Computed values

- Ba2Zn3GaSn4 intermetallic [P-4m2]: r2SCAN+SOC theoretical E_gap 0.00 eV
- CuGa2IS3 [P1]: DFT-PBEsol (remark: doubtful: it relaxed to a cell whose proportions differ from the given one's by over 8%) electron effective mass m* 0.18 m_e
- Mo2SSe2Te [Cm]: PET-OMat-S+D3(BJ) (machine-learned potential) volume per atom 20.5 Å^3/atom
- Y2InSn2 intermetallic [P4/mbm], neutral vacancy on the In sublattice, 30-atom cell, from the pure elements: GAM (remark: doubtful: it includes the strain energy of another functional's geometry) defect formation enthalpy ΔH_f 0.65 eV
- manganese cobalt selenide MnCo2Se6 [C2/m], 2D slab, 1 layer: HISS density of states N(E) averaged over approximately E_F ± 0.2 eV 0.259 states/eV per atom, max. atomic spin moment m_s 3.745 μ_B
- zirconium titanium sulfide Zr3Ti2S10 [P-1], Se substitutional on S (site 2 of 5), 1 in 20: HSE06+D3(BJ) theoretical widest band gap in the vicinity of the Fermi level 1.212 eV, theoretical energy of the lowest unoccupied state relative to the highest occupied state 1.212 eV
- Rb3VCO8 [Cm]: DFT-PBEsol theoretical widest band gap in the vicinity of the Fermi level 2.265 eV, theoretical energy of the lowest unoccupied state relative to the highest occupied state 2.265 eV
- iridium germanide IrGe [P213]: DFT-PBEsol volume per atom 14.4 Å^3/atom; vs experimental value: IrGe (Pnma): volume 15.37 Å³/atom (diffraction)
- V3Cr5 intermetallic [Im-3m]: HSE12 density of states N(E) averaged over approximately E_F ± 0.4 eV 0.524 states/eV per atom
- W3Cr intermetallic [Fm-3m], (110) surface, 4.4 Å film: SevenNet-l3i5 (machine-learned potential) surface formation energy 3.52 J/m2
- Ba2Au5Ge3 [P-4m2], neutral Ba vacancy, 30-atom cell, from the pure elements: DFT-PBEsol defect formation enthalpy ΔH_f 3.81 eV
- (010)-oriented CSe5Y6 surface [C2/m], 17.8 Å film: DFT-HSE06 (remark: doubtful: it includes the strain energy of another functional's geometry) surface formation energy 0.83 J/m2
- Mo3Al8 intermetallic [C2/m], Fe substitutional on Mo (12-fold site), 1 in 9: DFT-HSE06 density of states N(E) averaged over approximately E_F ± 0.4 eV 0.077 states/eV per atom, spin polarization near the Fermi level 17.13 %, total magnetization of the cell 1.996 μ_B, max. atomic spin moment m_s 2.615 μ_B
- AsAuC2Ti4 [P-6m2], Cu substitutional on Au, 1 in 4: DFT (LDA) (remark: doubtful: it includes the strain energy of another functional's geometry) substitutional energy 1.06 eV
- Ta4AlSi [I422]: DFT-r2SCAN a-axis lattice constant 6.252 Å, c-axis length 5.069 Å, density 13.05 g/cc, mean distance to the closest neighbouring atom 2.624 Å, shortest nearest-neighbor distance 2.535 Å
- yttrium nickel titanium germanide Y2Ni3TiGe4 [P-4m2], Mn substitutional on Ni (8-fold site), 1 in 12: DFT-HSE06 (remark: doubtful: it includes the strain energy of another functional's geometry) substitutional energy 2.33 eV
- LaCsSeTe [R3m]: DFT-HSE06 theoretical E_gap 2.39 eV
- indium gallium aluminum antimonide InGaAl3Sb5 [R3m], (11-20) surface, 8.8 Å film: DFT-r2SCAN ionization potential 4.98 eV
- TlCoBiCl6 [P312], (11-20) surface, 6.7 Å film: DFT-PBEsol surface formation energy 0.05 J/m2
- calcium scandium aluminum selenide Ca2ScAl2Se6 [C2]: PET-MAD-S 1.6 (machine-learned potential) formation enthalpy -1.57 eV/atom
- silver indium antimonide Ag6InSb [P-6m2], Cd substitutional on Ag (site 1 of 2), 1 in 18: DFT-r2SCAN (remark: doubtful) substitutional energy 0.05 eV
- CsCl-type AlCo: PET-OMat-S (machine-learned potential) polycrystalline longitudinal sound velocity 7.117 km s⁻¹, S-wave velocity of the polycrystalline material 4.067 km s⁻¹, Debye temperature (elastic) 594.5 K; vs experimental value: Debye temperature 630 K (calorimetric, adiabatic low-temperature calorimetry)
- C4HgN4Se4Zn [P1], neutral vacancy on the N sublattice, 28-atom cell: DFT-HSE06 avg. 1NN radial relaxation around the defect (+ outward, − inward) -0.768 Å, maximum host-atom displacement 0.881 Å
- strontium nickel copper silicide Sr2NiCu3Si2 [P3m1], neutral Si on the Cu site (site 1 of 3), 32-atom cell: DFT-PBEsol density of states N(E) averaged over approximately E_F ± 0.4 eV 0.422 states/eV per atom